First-principles data

Compound  Symmetry  Case  Theory  Theoretical electronic band gap [eV]  experiment
monoclinic RhSbP  P2₁/c, No. 14  -  r2SCAN  0.00  -
tetragonal B₂C  P4/mmm, No. 123  -  HSE06  2.20  -
tetragonal Ba₂MnNbO₆  I4/mmm, No. 139  -  r2SCAN  0.82  -
Tl4PbSe3  P4/ncc  -  HSE06  0.38  band gap = 0.34 eV (tetragonal, single crystal, ellipsometry / UV-vis diffuse reflectance)
rhombohedral La₂O₃  R3̄c, No. 167  -  r²SCANh  5.01  La2O3 (P-3m1): band gap = 6.0 eV
orthorhombic PdHg  Pnma, No. 62  -  r2SCAN  0.00  -
cubic RbCdBr₃  Pm3̄m, No. 221  start: HSE06  GW (G0W0 from HSE06)  3.19  -
La4N3F3  Pmma  -  HSE06  1.02  -
tetragonal AcAl₂Sn₂  I4/mmm, No. 139  -  r2SCAN  0.00  -
hexagonal SrIBr  P6̄2m, No. 189  -  HSE06  4.60  SrIBr (Pnma): optical gap = 5.7 eV (78 K)
tetragonal BaSrHf₂O₆  I4̄2m, No. 121  -  G0W0 with spin-orbit coupling  6.01  -
rhombohedral ScSiSe₃  R3̄, No. 148  -  r²SCAN+rVV10  1.46  -